First-principles data

α-tellurium(IV) oxide, ε_[001] = -2%, uniaxial / DFT (LDA) / theoretical band-gap energy: 2.80 eV; vs measured: unstrained TeO2 (P41212): band gap 3.58 eV (powder, 295 K, diffuse reflectance)